Computed values

PbSrNb2O6 (P4/mmm) / MACE-MPA-0 (machine-learned potential) / bulk modulus B0 172 GPa
SrPbHf2O6 (I-42m) / DFT-PBEsol / cell length a 5.724 Å / lattice parameter c 8.268 Å / mass density 9.168 g cm⁻³ / average nearest-neighbor distance ⟨dNN⟩ 2.177 Å
ilmenite-type CaSnO3, uniaxially strained by -0.5% along [0001] / DFT-PBEsol / static dielectric constant ε0 11 [measured: unstrained CaSnO3 (perovskite, Pnma): static permittivity 14 (ceramic, 293 K, at 1 MHz)]
ordered Mg0.5Zn0.5O (R3m), +2.4% biaxial (0001) strain at constant perpendicular cell length / PET-MAD-S 1.6 (machine-learned potential) / energy difference ΔE with respect to the unstrained lattice 12.73 meV per atom / mean in-plane stress σ∥ (positive = tensile) 6.958 GPa
Y4PSe3 (Pm-3m) / SevenNet-l3i5 (machine-learned potential) / ΔEf -1.8 eV atom⁻¹
MnCoNi2 (F-43m), with the lattice vectors of PdCoNi2 / DFT-PBE / ⟨vF⟩ 1.587 10⁵ m/s / spin polarisation in the vicinity of the Fermi level -71.80 % / largest local spin magnetic moment μ_spin 3.285 μB
ordered Cd0.5Zn0.5S (P3m1), -3.6% [0001] uniaxial strain, lateral dimensions fixed / HSE06@PBE / calculated band gap 2.6 eV
δ-WN (P-6m2), +2% biaxial strain in the (0001) plane, other dimensions held / DFT (LDA) / lowest optical-branch frequency at the BZ center (negative for an imaginary mode) 443.0 cm^-1
SnGeSi (Imm2) / DFT-r2SCAN / cell length a 4.126 Å / unit cell dimension b 12.51 Å / lattice parameter c 5.897 Å / mass density 4.789 g cm⁻³ / average nearest-neighbor distance ⟨dNN⟩ 2.479 Å / minimum distance from Sn to its nearest neighbors 2.594 Å
Ga2AlSb3 (Cm) / WC / calculated band gap 0.2 eV
Ga3P2As (Imm2) / DFT-PBEsol (remark: doubtful: it includes the strain energy of another functional's geometry) / ΔEf -0.4 eV atom⁻¹
ordered Mg0.75Zn0.25S (C2/m), -2.4% (010) biaxial strain / DFT-PBEsol / mh* (harmonic average over directions) 0.629 m0 / energy difference ΔE with respect to the unstrained lattice 11.25 meV per atom / mean in-plane stress σ∥ (positive = tensile) -4.460 GPa
WReS4 (P21/m) / r²SCAN+D3(BJ) / average DOS within approximately ±0.4 eV of the Fermi level 0.294 states/eV per atom
VTaC2 (P-6), P = 15 GPa / DFT-PBEsol (remark: doubtful: the average over energy may be far from the value at the Fermi level itself, and can even change the other way) / average DOS within approximately ±0.4 eV of the Fermi level 0.446 states/eV per atom
ordered Al0.75Ga0.25Te (I422), P = 3 GPa / DFT-PBEsol / mean atomic volume 24 Å³ per atom
ordered Si0.5Ge0.5 (Pmna) / DFT-r2SCAN / mean atomic volume 21 Å³ per atom
Ba2ZrPbO6 (P4/mmm) / MACE-MPA-0+D3(BJ) (machine-learned potential) / bulk modulus B0 132 GPa
Ba2MnNiO6 (P4/mmm) / revPBE / average DOS within approximately ±0.2 eV of the Fermi level 0.962 states/eV per atom / spin polarisation in the vicinity of the Fermi level -0.44 % / largest local spin magnetic moment μ_spin 2.383 μB
BaTaO3 (Pm-3m) / DFT-r2SCAN / mean atomic volume 14 Å³ per atom
SnPtSe4 (P2/m) / PBE+D3(BJ) / mass density 7.751 g cm⁻³ / average nearest-neighbor distance ⟨dNN⟩ 2.567 Å / cell length a 5.358 Å / unit cell dimension b 3.822 Å / lattice parameter c 6.589 Å / angle β between the conventional lattice vectors a and c 90.95 degrees
Sn2ZrTiO6 (Fm-3m) / DFT-r2SCAN / mh* (harmonic average over directions) 0.394 m0
ordered In0.5Ga1.5O3 (R3), with the lattice vectors of Al3InO6 / DFT-PBE / electron band mass 0.24 m0
CuMnSb (I-4m2), +2% (100) biaxial strain / rev-vdW-DF2 / largest local spin magnetic moment μ_spin 3.907 μB [measured: unstrained CuMnSb (F-43m): ordered moment 3.4 μB (for Mn, 10 K, time-of-flight neutron powder diffraction refinement)]
RuCoNiSi6 (P3m1), -1% uniaxial strain along [11-20] / DFT-PBE / average DOS within approximately ±0.2 eV of the Fermi level 0.373 states/eV per atom / energy difference ΔE with respect to the unstrained lattice 0.637 meV per atom / σ_uniaxial (tensile > 0) -1.235 GPa